Calculated properties

Co4Pt5 in I4/mmm
functional: MACE-MPA-0 (machine-learned potential)
bulk modulus: 243 GPa

KSbO2 in C2/c
functional: DFT-r2SCAN
bulk modulus: 32 GPa

monoclinic Mg2K2SbP in P21/m, SL with (m, n) = (2, 2)
functional: PET-OMAD-S (machine-learned potential)
bulk modulus: 25 GPa

Ru2PtNi in Pmmm
functional: SG4
bulk modulus: 302 GPa

rhombohedral BiRbSTe in R3m
functional: PET-OMAD-S (machine-learned potential)
bulk modulus: 31 GPa

Cs2ThSnS4 in P2/m
functional: PET-MAD-S 1.6 (machine-learned potential)
bulk modulus: 36 GPa

hexagonal AgCu3Ti2 in P-6m2
functional: EAM (force field)
bulk modulus: 105 GPa

tetragonal HfZnN2 in I41/amd
functional: PET-OMAD-S (machine-learned potential)
bulk modulus: 210 GPa

hexagonal Cd5Pt in P-62m
functional: PET-OMat-S (machine-learned potential)
bulk modulus: 76 GPa

cubic NiIrW6 in Pm-3
functional: MACE-MPA-0 (machine-learned potential)
bulk modulus: 326 GPa

BaCu4P2 in R-3m
functional: DFT-PBEsol
bulk modulus: 99 GPa

tetragonal Cu2Ti3 in I4/mmm
functional: EAM (force field)
bulk modulus: 107 GPa

tetragonal ZnIr2Ge in P4/mmm
functional: DFT-HSE06
bulk modulus: 237 GPa

trigonal IrLiTe2 in P-3m1
functional: DFT (LDA)
bulk modulus: 61 GPa

monoclinic SrBaSb2As2 in Pm
functional: DFT-PBEsol
bulk modulus: 31 GPa

hexagonal PdYP in P63/mmc
functional: WC
bulk modulus: 125 GPa

rhombohedral Sn2MgCaO6 in R3
functional: rigid-ion Morse (force field)
bulk modulus: 138 GPa

orthorhombic CuV3 in Cmmm
functional: PET-OMAD-S (machine-learned potential)
bulk modulus: 172 GPa

trigonal ZrIn2F6 in P-3m1
functional: rVV10
bulk modulus: 21 GPa

monoclinic Cd2PCl2 in C2/m
functional: MACE-MPA-0 (machine-learned potential)
remark: doubtful: it relaxed to a cell whose proportions differ from the given one's by over 8%
bulk modulus: 31 GPa

ReB2-type OsB2
functional: DFT-PBEsol
bulk modulus: 340 GPa
experimental value: OsB2 (Pmmn): bulk modulus = 365 GPa

Ga2Al3P3Bi2 in Imm2
functional: DFT-PBEsol
bulk modulus: 63 GPa

In2GaPSb2 in P3m1
functional: PET-OMat-S (machine-learned potential)
bulk modulus: 44 GPa

orthorhombic Pt2PdPbO6 in Cmmm
functional: MACE-MPA-0 (machine-learned potential)
bulk modulus: 155 GPa

orthorhombic AuIn4Sb4As in Imm2
functional: MACE-MPA-0 (machine-learned potential)
bulk modulus: 44 GPa

rhombohedral Pt2Nb3Mo3 in R32
functional: DFT-PBEsol
bulk modulus: 251 GPa

monoclinic AlNaS2 in C2/c
functional: PET-OMat-S (machine-learned potential)
bulk modulus: 19 GPa

LiFeF6 in R-3
functional: PET-OMat-S (machine-learned potential)
bulk modulus: 22 GPa

alpha-MgH2 in P42/mnm
functional: DFT-PBEsol
bulk modulus: 52 GPa
experimental value: bulk modulus = 43 GPa (give or take 2, at room temperature)

Ca3MgRh4N4 in I-42m
functional: PET-MAD-S 1.6 (machine-learned potential)
bulk modulus: 127 GPa

tetragonal Zn2Ni3Cr in P4/mmm
functional: DFT-PBEsol
bulk modulus: 197 GPa

rhombohedral ZnPdSr2 in R3m
functional: MACE-MPA-0 (machine-learned potential)
bulk modulus: 23 GPa